CoFe4 [C2/c], (001) surface plane, 8.8 Å film by revPBE (remark: doubtful) => DOS within ~0.2 eV of EF 1.809 states/eV per atom
TiZrBa2O6 [Fm-3m] by PBE+rVV10L+U => theoretical band gap Eg 2.73 eV [lab value: TiZrBa2O6 (alloy, Pm-3m): band gap 3.3 eV (diffuse reflectance)]
Cs2PdPt2Se4 [Fmmm], (110) surface, 5.7 Å film by DFT-r2SCAN (remark: doubtful: the cells may differ in a second way, such as a distortion that only some of them made, so their differences needn't come from the stated change) => slab thickness between the outermost nuclei 5.920 Å
TiNiSi4 [R-3m], (11-20) surface, 5.5 Å film by DFT-PBEsol => workfunction 4.69 eV
TaSeTe [P-6m2] by DFT (LDA) (remark: doubtful) => DOS within ~0.4 eV of EF 0.779 states/eV per atom
BiSbSeTe2 [R3m] by RPBE+D3 => theoretical Eg (direct) 0.217 eV
GaAl3Hf8 [P422] by AM05 (remark: doubtful: it includes the strain energy of another functional's geometry) => enthalpy of formation -0.31 eV/atom
WN (tungsten mononitride) [P6_3mc], (10-10) surface plane, 5.0 Å film by DFT-PBEsol (remark: doubtful) => DOS within ~0.4 eV of EF 0.798 states/eV per atom
AlGaIn4N6 [P3m1], neutral In-site vacancy (site 3 of 4), 36-atom cell, from the pure elements by WC (remark: doubtful: it includes the strain energy of another functional's geometry) => defect formation energy 6.22 eV
Pb3Ge8Si3 [Cm] by DFT-PBE => average volume per atom 26.4 Å³ per atom
LuGa3 [Pm-3m], (111) surface, 12.0 Å film by DFT-PBEsol => workfunction 4.16 eV
natisite-type TiLi2GeO5, Bi replacing Ge, 1 in 4 by DFT-PBEsol => unit-cell edge length a 6.676 Å, cell length c 4.506 Å, ⟨dNN⟩ (dopant site, 4-fold coordination) 2.123 Å, change in cell volume per atom 4.066 %